DFT results

[LDA] AlBNP (P-6m2) (remark: doubtful: it includes the strain energy of another functional's geometry): formation enthalpy = -0.6 eV per atom
[LDA] SnSb2Te4, sheet, two layers, parallel, Te over Sb: E_vac − E_CBM = 4.5 eV
[SCAN] lead iodide, two-dimensional structure, parallel-stacked bilayer with I directly above non-interfacial I: E_vac − E_CBM = 3.9 eV
[GLLB-SC] SrS2 (I4/mmm): directional harmonic mean hole mass ⟨1/mh*⟩⁻¹ = 1.069 m_e
[PET-OMat-S (machine-learned potential)] orthorhombic Ge₂TiZr (Pmn2₁): formation enthalpy = -0.7 eV per atom
[rVV10] MnP-type palladium monosilicide: density of states within about 0.4 eV of the Fermi energy = 0.267 states/eV per atom
[SevenNet-l3i5 (machine-learned potential)] Hg2Zn2TeSSe2 (P3m1), 3 + 3 superlattice: formation enthalpy = -0.4 eV per atom
[revPBE+D3] hexagonal BiNa₆P (P-6m2), 3:3 superlattice: calculated energy band gap = 0.0 eV
[PET-OMat-S (machine-learned potential)] Cd2MgZnSeTe3 (Pm), 1 + 1 superlattice: compression modulus = 38 GPa
[PET-MAD-S 1.6 (machine-learned potential)] monoclinic PdPtSe₂Te₂ (P2/m), 1:1 superlattice: compression modulus = 45 GPa
[PBE] rhombohedral BGaLi₄Sb₂ (R-3m), 1:1 superlattice: formation enthalpy = 0.0 eV per atom
[LDA] GeSSe, two-dimensional structure, bilayer, one layer rotated by 180°, S directly above Ge: calculated energy band gap = 0.0 eV
[PW91] BiSbSnTe₄, two-dimensional structure, bilayer, one layer rotated by 180°, Te over deeper-lying Te: E_vac − E_CBM = 4.1 eV
[PBE+D3(BJ)] Ge2P2Te, sheet: electron work function = 4.9 eV
[WC] HfTiN2 (C2/m): density of states within about 0.4 eV of the Fermi energy = 0.397 states/eV per atom
[PBE] silver subfluoride (Ag₂F): calculated energy band gap = 0.0 eV; vs lab value: band gap 0 eV (a metal, no gap)